| Compound | Symmetry | System | Theory | Remark | Result | measured |
|---|---|---|---|---|---|---|
| AlNbO4 | I41md | temperature: 300 | r2SCAN | - | phonon thermal conductivity along the c axis at 300 K from r2SCAN Boltzmann transport calculations 5.48 W/(m·K) | AlNbO4 (C2/m): thermal conductivity = 2 W/(m K) (polycrystal, 90.6% dense, 298 K, laser flash with DSC heat capacity) |
| Cs4Pr2Se3S4 | P2 | gap: HSE06, wavelength: 589, thickness: 500 | an independent-particle absorption spectrum (r2SCAN, shifted to HSE06's gap) | 4f levels left out | calculated absorption onset relative to the band gap 0.21 eV; 589 nm refractive index 2.50; birefringence at 589 nm 0.765 | - |
| BiInGe2Te6 | R3 | - | r2SCAN+rVV10 | - | V/N 32.8 Å^3/atom | - |
| Sr3WO6 | P21/c | - | r2SCAN+U | - | shear modulus 54 GPa; Young's modulus 141 GPa | - |
| InNbI3 | P-1 | - | r2SCAN+rVV10 | - | shear modulus 10 GPa; Young's modulus 26 GPa | - |
| ThTe2 | R-3m | - | HSE06+D3 | - | V/N 37.4 Å^3/atom | - |
| NaAs | P4/mmm | - | r2SCAN | - | net magnetic moment μ 0.00 μ_B/atom | - |
| NF3 | P-1 | (100) surface | r2SCAN+rVV10 | - | specific surface energy 0.10 J m⁻² | - |
| Zn2CrSe3 | Imm2 | - | r2SCAN | - | formation energy from the elements -0.69 eV atom⁻¹ | - |
| GaAl2As3 | Cmc21 | - | HSE06 | - | net magnetic moment μ 0.00 μ_B/atom | - |
| Cs2AgIn2GaTe6 | C2/c | temperature: 300, mass of: Ga, mass: 114.8 | Boltzmann equation in r2SCAN, with Ga's mass set to 114.8 | - | share of κ_lat due to interband phonon tunnelling at 300 K (r2SCAN, Boltzmann equation, mass substitution on one element) 36.30 %; four-phonon contribution to the total scattering rate of heat-carrying phonons at 300 K with one element's mass modified (BTE, r2SCAN) 18.5 %; phonon mean free path at 50% cumulative lattice thermal conductivity at 300 K (BTE, r2SCAN, one element's mass changed) 20.0 nm; a-axis lattice thermal conductivity κ_lat at 300 K with mass substitution on one element (r2SCAN, phonon BTE) 0.42 W/(m·K); b-axis lattice thermal conductivity at 300 K (BTE, r2SCAN) with the atomic mass of one element changed 0.40 W/(m·K); c-axis lattice thermal conductivity at 300 K from the Boltzmann transport equation in r2SCAN with the atomic mass of one element altered 0.23 W/(m·K) | - |
| Ba3Tm2Lu2O9 | R3 | - | r2SCAN | 4f moments left out | net magnetic moment μ 0.00 μ_B/atom | - |
| Na2Mg2Al(PO4)3 | Iba2 | - | r2SCAN, of the electrons alone, at long wavelengths | - | RI 1.638; optical birefringence 0.008 | - |
| Cu2In3Ga | P-4m2 | - | PBEsol | - | shear modulus 30 GPa; Young's modulus 80 GPa | - |
| Sr3Ni2Ge2H3F | Imm2 | - | r2SCAN | - | V/N 17.3 Å^3/atom | - |
| CuTiO3 | Cc | - | r2SCAN+U with the gap of HSE06, with independent particles | - | thin-film extinction coefficient (k) at λ = 193 nm 1.17; real part of the film's complex refractive index at 193 nm 2.26 | - |